Computed values

formula, symmetry, case, method, result, expt.
ZrTe2O8, -, "ultrathin sheet, same cell size and shape as ZrMo2O8", DFT-r2SCAN, ionization potential 9.4 eV, -
HfCSi, Fdd2, at 1.5 GPa, PET-MAD-S 1.6 (machine-learned potential), volume 14 Å³ per atom, -
NiCoAl, No. 216, (001) plane strained biaxially by -0.75%, DFT-PBEsol, net magnetic moment 0.4 μB per atom, -
PbGe5, No. 4, -, PET-MAD-S 1.6 (machine-learned potential), bulk modulus 48 GPa, -
CaCd2As2, No. 164, (0001) plane strained biaxially by -0.5%, SevenNet-0 (machine-learned potential), "energy relative to the unstrained cell 0.336 meV/atom; mean in-plane stress, positive in tension -0.423 GPa", -
MgCd3Se2Te2, No. 156, -, DFT-PBE, lowest optical phonon at the zone centre (negative if imaginary) 27.47 cm⁻¹, -
Na2Cu4S3, C2/m, +1.2% biaxial strain in the (010) plane, DFT-PBEsol, volume 16 Å³ per atom, unstrained Na2Cu4S3 (C2/m): volume 16.50 Å³/atom (diffraction)
Ge3Si3N8, No. 146, "ε_[0001] = -1.5%, uniaxial", PET-OMAD-S (machine-learned potential), volume 10 Å³ per atom, -